Calculated properties

MS2 gives B1 KI a K_0 of 12 GPa. In the lab, it shows a bulk modulus of 11.9 GPa. HSE predicts that tetragonal CaWO4 (I41/a) has a polycrystalline shear modulus G of 35.7 GPa, an E (polycrystalline average) of 92.8 GPa, an isotropic Poisson's ratio of 0.300, an elastic stiffness constant C11 of 141 GPa, an elastic stiffness constant C12 of 57.1 GPa and an elastic stiffness constant C13 of 44.9 GPa. In the lab, CaWO4 (I41/a) shows a shear modulus of 37.41 GPa (tetragonal, 293 K, Hill average of single-crystal elastic constants), a Young's modulus of 96 GPa, a Poisson's ratio of 0.293 (tetragonal, 295 K, Hill average of single-crystal elastic constants), a C11 of 143 GPa (single crystal, 293 K), a C12 of 63.501 GPa (single crystal) and a C13 of 39.2 GPa (tetragonal, single crystal, 298 K). r²SCAN gives ZnBr2 (I41/acd) an average volume per atom of 31.1 Å³/atom. In the lab, it shows a volume of 29.42 Å³/atom (diffraction). HSE06+D3 predicts that monoclinic Ag2MoI4O14 (C2/c) has a computed minimum direct energy gap of 3.62 eV. r2SCAN+rVV10, corrected for spin-orbit coupling gives orthorhombic In2Te3 (Imm2) a computed minimum direct energy gap of 0.53 eV. In experiments on In2Te3 (F-43m), the smallest direct gap is 1.14 eV (298 K). BLYP gives monoclinic NiSO4·H2O (C2/c) a K_0 of 56 GPa. Measurements on it find a bulk modulus of 60 GPa (monoclinic kieserite type (alpha), high-pressure crystallography). BLYP predicts that inverse spinel CuFe2O4 (Imma) has a cell parameter a of 5.805 Å, a lattice parameter b of 5.828 Å and a lattice parameter c of 9.165 Å. revPBE+D3 gives Zr2InC MAX phase (P63/mmc) a K_0 of 131 GPa. When it is measured, the bulk modulus is 127 GPa (MAX phase). G0W0 from HSE06 gives orthorhombic BaHgS2 (Pmc21) (on the r2SCAN+rVV10 structure) a computed energy gap of 2.43 eV. r2SCAN0 predicts that antifluorite Na2S (Fm-3m) has an average volume per atom of 22.8 Å³/atom. In experiments on it, the volume is 23.39 Å³/atom (diffraction). r²SCAN predicts that monoclinic Rb2Zn3(SeO3)4 (P21/c) has an energy required to separate the solid into free neutral atoms of 3.71 eV per atom. B3LYP predicts that defect chalcopyrite ZnGa2Se4 has a formation energy per atom of -0.79 eV per atom. BEEF-vdW predicts that wurtzite InN (P63mc) has a v_L of 5.32 km s⁻¹, a shear sound velocity of 2.84 km s⁻¹ and a Θ_D of 372 K. In experiments on it, the Debye temperature is 660 K (wurtzite, calorimetric, calorimetry). HISS gives wittichenite (BiCu3S3) (on the r2SCAN structure) a computed energy gap of 2.06 eV. Experimentally, it has an optical gap of 1.4 eV (direct forbidden Tauc fit, optical absorption). LDA gives ThSi2-type USi2 an average volume per atom of 17.1 Å³/atom. When it is measured, the volume is 18.14 Å³/atom (diffraction). B3LYP predicts that YAlO3 (Pnma) (remark: of the electrons alone, at long wavelengths) has an optical refractive index of 1.92 and a birefringence of 0.0265. Experiment gives it a refractive index of 1.95 and a size of the birefringence of 0.017 (single crystal, at 589 nm). PBE0 predicts that hexagonal close-packed Lu has a Θ_D of 216 K. In experiments on Lu (P63/mmc), the Debye temperature is 184 K (hcp, from elastic constants). HSEsol gives hexagonal PbTaSe2 (P-6m2) an average volume per atom of 23.5 Å³/atom. Experimentally, PbTaSe2 (P-6m2) has a volume of 23.96 Å³/atom (diffraction). PBE0 gives alamosite (PbSiO3) an average volume per atom of 15.3 Å³/atom. In experiments on it, the volume is 14.79 Å³/atom (diffraction). PBE+D3 gives graphite (C) (P63/mmc) an average volume per atom of 8.9 Å³/atom. Measurements on C (P63/mmc) find a volume of 8.82 Å³/atom (diffraction). r2SCANh gives orthorhombic K2AgVS4 (Fddd) (on the r2SCAN+rVV10 structure) a computed minimum direct energy gap of 2.27 eV. revTPSS predicts that monoclinic NbSe3 (P21/m) has an elastic stiffness constant C33 of 85.6 GPa, an elastic stiffness constant C44 of 31.9 GPa and an elastic stiffness constant C66 of 12.9 GPa. GGA-PBEsol gives GaN a formation energy per atom of -0.59 eV per atom. Measurements on GaN (P63mc) find a formation enthalpy of -160 kJ/mol (298 K, thermochemical tables). LAK predicts that hexagonal ZnS has a cell parameter a of 3.853 Å and a lattice parameter c of 6.335 Å. Experimentally, it has a = 3.82, c = 6.26 Å (wurtzite 2H, synthetic). BLYP gives Ni3(BO3)2 kotoite (remark: of the electrons alone, at long wavelengths) an optical refractive index of 2.50 and a birefringence of 0.141. AM05 gives Ti3AlC2 (P63/mmc) (remark: the same as without the splitting, since it is a metal in AM05) a highest phonon frequency as q → 0 including the nonanalytic term of 675 cm⁻¹. r2SCAN+D4 predicts that tolbachite (CuCl2) (C2/m) has a μ_spin(Cu) of 0.57 μ_B. Experimentally, it has an ordered moment of 0.5 μB (for Cu, at 2 K, by neutron diffraction, on a powder). r²SCAN gives B2 TiCo (Pm-3m) a μ_spin(Ti) of 0.27 μ_B and a μ_spin(Co) of 1.41 μ_B. r2SCAN+D3 gives B20 CoSi an average volume per atom of 10.4 Å³/atom. RPBE predicts that YAG (Y3Al5O12) (Ia-3d) (remark: of the electrons alone, at long wavelengths) has an optical refractive index of 1.90 and a birefringence of 0.000. Measurements on it find a refractive index of 1.83 (cubic, single crystal, at 589 nm, synthetic). revPBE+D3 gives Ti3SiC2 MAX phase a v_L of 9.43 km s⁻¹, a shear sound velocity of 5.83 km s⁻¹ and a Θ_D of 848 K. When it is measured, the longitudinal speed of sound is 9100 m/s, or 9.1 km/s (312 MAX phase), the transverse speed of sound is 5.67 km/s (polycrystal, resonant ultrasound spectroscopy) and the Debye temperature is 608 K (312 MAX phase, diffraction). r²SCAN predicts that Bi2CdS4 (C2/m) has a formation energy per atom of -0.54 eV per atom.